{"formula": "Ru3Rh3Ge8", "sg": "C2", "xc": "PBEsol, from the Fermi surface", "average plasma frequency ωp [eV]": 2.00}
{"formula": "fluorite-type cobalt difluoride", "observed": "CoF2 (P42/mnm): ordered moment = 2.57 μB (for Co, at a low temperature)", "xc": "HSE06 hybrid DFT", "largest local moment [μ_B]": 2.72, "volume magnetization μ0M [T]": 0.00, "ferromagnetic stabilization energy relative to the lowest competing magnetic order [meV per magnetic atom]": -10}
{"formula": "Cs3Na2LiSb2", "sg": "P63/mmc", "case": "gap: HSE06, wavelength: 589, thickness: 50", "xc": "an independent-particle absorption spectrum (r²SCAN, shifted to HSE06's gap)", "calculated absorption onset relative to the band gap [eV]": 0.36, "refractive index at a wavelength of 589 nm": 3.30, "birefringence Δn at 589 nm": 0.111}
{"formula": "CuTh2PN2", "sg": "P63/mmc", "case": "temperature: 300", "xc": "Boltzmann equation in PET-MAD, on a structure that the potential relaxed and DFT didn't", "average lattice thermal conductivity at 300 K from the Boltzmann transport equation with a machine-learned potential [W/(m K)]": 6.70, "highest principal lattice thermal conductivity at 300 K from the Peierls–Boltzmann equation with a machine-learned force field [W/(m K)]": 8.35, "Boltzmann-transport lattice thermal conductivity κl along the poorest-conducting direction at 300 K from a machine-learned force field [W/(m K)]": 3.39, "max/min LTC anisotropy at 300 K (MLIP-BTE)": 2.46, "average lattice thermal conductivity without isotope scattering at 300 K from the Boltzmann transport equation with a machine-learned interatomic potential [W/(m K)]": 6.73, "avg. phonon linewidth/frequency (300 K, BTE, ML potential) [%]": 1.5}
{"formula": "NaVWO6", "sg": "P-1", "xc": "r2SCAN meta-GGA", "net magnetic moment μ [μ_B/atom]": 0.00}
{"formula": "KNbWO6", "sg": "Cm", "xc": "r2SCAN meta-GGA", "heat of formation [eV/atom]": -2.56}
{"formula": "CaIr2P2", "sg": "P3221", "xc": "r²SCAN+rVV10", "crystal density [g/cc]": 9.14, "energy relative to the most stable decomposition products [meV atom⁻¹]": -18, "E_coh [eV/atom]": 5.90}
{"formula": "K3IrCl6", "sg": "R-3", "xc": "r2SCAN meta-GGA", "volume [Å^3/atom]": 30.1}
{"formula": "AgMgF5", "sg": "C2/c", "case": "gap: G0W0, wavelength: 589, thickness: 500", "xc": "G₀W₀@r²SCAN", "calculated G0W0 band gap to which the spectrum is shifted [eV]": 4.70}
{"formula": "Ca2Cu2I", "sg": "P63/mmc", "xc": "r2SCAN meta-GGA", "net magnetic moment μ [μ_B/atom]": 0.00}
{"formula": "K2BeO2", "sg": "P21/c", "xc": "r²SCAN+rVV10", "crystal density [g/cc]": 2.55, "energy relative to the most stable decomposition products [meV atom⁻¹]": 1, "E_coh [eV/atom]": 4.33}
{"formula": "LaMg2P2", "sg": "P-3m1", "xc": "r²SCAN+rVV10", "volume [Å^3/atom]": 22.1}